Computed values

TASK run on tetragonal Ca2TiO4 in No. 139 finished: computed band gap = 2.86 eV
hybrid DFT (HSE06) run on HfSn2 in I4/mmm, on the lattice of NbSn2 finished: computed band gap = 0.00 eV
DSH run on orthorhombic Cs4Mg2Cd2As3P in No. 42 finished: computed band gap = 1.66 eV
DFT (LDA) run on tetragonal Ag2TlBSe4 in No. 82 finished: computed band gap = 0.00 eV
hybrid DFT (HSE06) run on rhombohedral Ga3AlPAs3 in No. 160, +1.2% (11-20) biaxial strain finished: computed band gap = 1.61 eV
HISS+SOC run on monoclinic In5AsSb4 in No. 8 finished: computed band gap = 0.37 eV
r2SCAN0 run on cubic Na3AgI3Br in No. 221 finished: computed band gap = 3.12 eV
hybrid DFT (HSE06) run on TiGeO4 in I-4m2, -2% biaxial strain in the (001) plane finished: computed band gap = 4.26 eV
r2SCAN+D3(BJ)-ATM run on tetragonal BaAu2BP in No. 107 finished: computed band gap = 0.00 eV
DD-r2SCANH+SOC run on orthorhombic GaAl2P3 in No. 20 finished: computed band gap = 2.50 eV
TASK run on rhombohedral Pb4CdSTe4 in No. 160 finished: computed band gap = 1.12 eV
OFR2 run on orthorhombic Zr2Ta2SiGe in No. 74, +2% biaxial strain in (001), no Poisson relaxation finished: computed band gap = 0.00 eV
GW (G₀W₀@HSE06) run on rhombohedral Ca2AgO6I in No. 146, +4.5% uniaxial strain parallel to [1-100] finished: computed band gap = 3.75 eV
DFT (r2SCAN) run on tetragonal Ru4Ni2Al3Ga3 in No. 139 finished: computed band gap = 0.00 eV
DFT (LDA) run on rhombohedral Ba2PdSe in No. 166 finished: computed band gap = 0.84 eV
evGW0@r2SCAN run on Nb2Ru3Sn2 in R3m finished: computed band gap = 0.27 eV
BEEF-vdW run on orthorhombic Ti6Nb3NiPd2 in No. 65 finished: computed band gap = 0.00 eV
HSEsol run on orthorhombic ReNiB2 in No. 38 finished: computed band gap = 0.00 eV
r2SCAN50 run on orthorhombic SrMn2NAs in No. 63 finished: computed band gap = 3.73 eV
DFT-PBEsol run on cubic diplatinum silicide (Pt2Si) in No. 225 finished: computed band gap = 0.00 eV
MS-B86bl run on rhombohedral cesium hexafluoroosmate(V) (CsOsF6) in No. 166 finished: computed band gap = 1.70 eV
hybrid DFT (HSE06) run on cubic RhCu2 in No. 227 finished: computed band gap = 0.00 eV
DFT-PBEsol run on SnSi4Ge2C in Cm, -3% biaxial strain in the (001) plane finished: computed band gap = 0.00 eV
B1WC run on rhombohedral thorium(IV) nitride (Th3N4) in No. 166 finished: computed band gap = 2.41 eV; vs measured: band gap 1.7 eV